DFT results

With revPBE, we obtain for fcc titanium an elastic constant C44 of 60.47 GPa. With PBEsol, we obtain for IGZO [R3m] (+3% strain along the [0001] axis, no transverse cell relaxation) an average nearest-neighbor distance of 2.010 Å, a shortest In–neighbor distance in the first coordination shell of 2.210 Å and a longest In–neighbour distance in the first coordination sphere of 2.211 Å. Calculations on ZrGeSi2O8 [C2/m] with SevenNet-0 (machine-learned potential) yield a G_Hill of 126.2 GPa, a VRH-averaged elastic modulus E of 319.9 GPa, a ν_VRH of 0.267, a longitudinal wave velocity of the polycrystalline aggregate of 8.917 km s⁻¹, a polycrystalline transverse sound velocity of 5.026 km s⁻¹ and an elastic-constant Debye temperature TD of 782.2 K. With PBEsol, we obtain for gallium [Cmce] (biaxially strained by +0.5% in the (100) plane) (remark: doubtful: the k-mesh, or the interpolation on it, may be too coarse; without LO-TO splitting) a highest phonon wavenumber at q = 0 (without LO–TO splitting) of 239 cm-1. Experiment gives unstrained Ga (Cmce) a highest zone-centre phonon of 246 cm⁻¹ (Raman scattering).